Computed values

Crystal, Space group, experiment, Functional, Result
Au2 Hf1, I4/mmm, "a = 3.527, c = 8.663 Å (MoSi2 type)", r2SCAN+D3, lattice parameter a 3.532 Å; c lattice constant 8.693 Å
mercurous sulphate, P2/c, "a = 6.277, b = 4.429, c = 8.36 Å (single crystal, 295 K, single-crystal X-ray diffraction, on the paper's own axes)", PBE0, lattice parameter a 6.277 Å; b 4.615 Å; c lattice constant 8.542 Å; interaxial angle β 92.99 degrees
sodium nitrite, Imm2, "a = 3.502, b = 5.379, c = 5.521 Å (30 K, diffraction, on the paper's own axes)", r2SCAN0, lattice parameter a 3.477 Å; b 5.346 Å; c lattice constant 5.492 Å
hexaindium heptasulfide, P2₁/m, "a = 9.09, b = 3.887 Å (crystal structure determination, on the paper's own axes)", DFT-PBE, lattice parameter a 9.252 Å; b 3.945 Å; c lattice constant 17.586 Å; interaxial angle β 102.20 degrees
hexagonal tungsten carbide, -, "a = 2.894, c = 2.83 Å (hexagonal)", DFT-PBE, lattice parameter a 2.922 Å; c lattice constant 2.847 Å
L21 Ni₂TiSn, -, a = 6.09 Å (L2_1), revPBE+D3, lattice parameter a 6.014 Å
Heusler Co₂FeGe, -, a = 5.743 Å, PBE0, lattice parameter a 5.715 Å
YbAs, Fm-3m, a = 5.698 Å (NaCl type), HSEsol, lattice parameter a 5.729 Å
cerium tetraboride, P4/mbm, "a = 7.205, c = 4.09 Å (UB4 type, X-ray diffraction)", r2SCAN-L, lattice parameter a 7.188 Å; c lattice constant 4.081 Å
Ru2 Si1 Ti1, Fm3̄m, "a = 5.96 Å (L2_1, powder, XRD Rietveld refinement)", DFT (LDA), lattice parameter a 5.897 Å
Ba2ZnWO6, Fm-3m, a = 8.118 Å (powder XRD), B3LYP, lattice parameter a 8.214 Å
caesium sulphate, Pnma, "a = 8.218, b = 6.244, c = 10.916 Å (diffraction, on the paper's own axes)", vdW-DF2, lattice parameter a 8.367 Å; b 6.388 Å; c lattice constant 11.183 Å
Ni3Sn-type LaAl3, P63/mmc, "a = 6.667, c = 4.616 Å (hexagonal, precipitate in Ti alloy)", DFT (LDA), lattice parameter a 6.556 Å; c lattice constant 4.551 Å
Bi2 Cd1 S4, C2/m, "a = 13.12, b = 3.986, c = 14.623 Å (single crystal, 296.2 K, single-crystal X-ray diffraction, on the paper's own axes)", AM05, lattice parameter a 13.074 Å; b 3.969 Å; c lattice constant 14.673 Å; interaxial angle β 116.00 degrees
Al1 La1, Cmcm, -, r2SCAN+D4, lattice parameter a 9.444 Å; b 7.769 Å; c lattice constant 5.731 Å
sodium trititanate, P2₁/m, -, DFT-HSE06, lattice parameter a 8.570 Å; b 3.776 Å; c lattice constant 9.128 Å; interaxial angle β 101.66 degrees
K4Si23, Pm-3n, a = 10.275 Å (clathrate I), BLYP, lattice parameter a 10.513 Å
orthorhombic LuFeO₃, Pnma, "a = 5.215, b = 5.554, c = 7.564 Å (orthorhombic perovskite, Pbnm setting, powder XRD, on the paper's own axes)", r2SCAN+D4, lattice parameter a 5.544 Å; b 7.541 Å; c lattice constant 5.176 Å
shcherbinaite (vanadia), -, "a = 11.52 Å (oP14, on the paper's own axes)", DFT-r2SCAN, lattice parameter a 3.541 Å; b 11.520 Å; c lattice constant 4.374 Å
tetragonal CsPb2Br5, I4/mcm, "a = 8.476, c = 15.197 Å (powder XRD)", revPBE, lattice parameter a 8.839 Å; c lattice constant 16.951 Å
lithium triniobate, P2₁/c, "a = 7.459, b = 5.034, c = 15.27 Å (crystal structure determination, on the paper's own axes)", r2SCAN+D3, lattice parameter a 7.453 Å; b 5.006 Å; c lattice constant 15.260 Å; interaxial angle β 107.39 degrees
chalcopyrite lithium gallium telluride, -, "a = 6.338, c = 11.701 Å (chalcopyrite, 300 K, powder XRD)", vdW-DF-cx, lattice parameter a 6.354 Å; c lattice constant 11.800 Å
La5 Si3, I4/mcm, "a = 7.976, c = 14.107 Å (diffraction)", optB86b-vdW, lattice parameter a 7.974 Å; c lattice constant 13.692 Å
wolframite-type MnMoO4, P2/c, -, r2SCAN+D4, lattice parameter a 4.723 Å; b 5.701 Å; c lattice constant 4.933 Å; interaxial angle β 90.55 degrees